Computed values

## Ge5Si10C (space group P3m1), (0001) biaxial strain, ε = +2%
DFT-r2SCAN results
volume: 20.4 Å³/atom

## LuScNb2Si2 (space group Ima2)
DFT-PBEsol results
volume: 18.6 Å³/atom

## Sc2O (space group P63mc)
DFT-PBEsol results
volume: 15.2 Å³/atom

## GeSnO4 (space group C2), at 5 gigapascals
DFT-PBEsol results
volume: 13.7 Å³/atom

## MgSiSe3 (space group C2/c)
DFT-r2SCAN results
volume: 23.7 Å³/atom

## MgNi8 (space group I4/mmm)
MACE-MPA-0 (machine-learned potential) results
volume: 11.4 Å³/atom

## Co6Al5Ga3 (space group Pm), Pm order with 50% unlike pairs
PET-OMat-S (machine-learned potential) results
volume: 13.1 Å³/atom

## IrNi3Ge2Si2 (space group Amm2)
DFT-r2SCAN results
volume: 12.8 Å³/atom

## BaCaSeTe (space group Cm)
PET-OMAD-S+D3(BJ) (machine-learned potential) results
volume: 31.7 Å³/atom

## PbHfO3 (space group P4mm)
DFT (LDA) results
volume: 13.7 Å³/atom
lab value: PbHfO3 (Pbam): volume = 13.97 Å³/atom (diffraction)

## Pb7S5Se2 (space group C2/m), (001) biaxial strain, ε = -1.5%
PET-MAD-S 1.6 (machine-learned potential) results
volume: 27.1 Å³/atom

## Ba4SiGe3 (space group Cm)
SevenNet-l3i5 (machine-learned potential) results
volume: 33.9 Å³/atom

## copper antimony disulfide (space group Pnma), at 3 gigapascals
CHGNet 0.3.0 (machine-learned potential) results
remark: doubtful: it relaxed to a cell whose proportions differ from the given one's by over 8%
volume: 19.8 Å³/atom
lab value: CuSbS2 (Pnma) at ambient pressure: volume = 20.70 Å³/atom (diffraction)

## PdAl (space group P213)
MS2 results
volume: 14.3 Å³/atom

## C3H3BrO2 (space group Cmc21)
HSE06+D3 results
volume: 12.3 Å³/atom
lab value: volume = 12.60 Å³/atom (291 K, diffraction)

## MgLa2SnO6 (space group R-3)
SCAN results
volume: 12.8 Å³/atom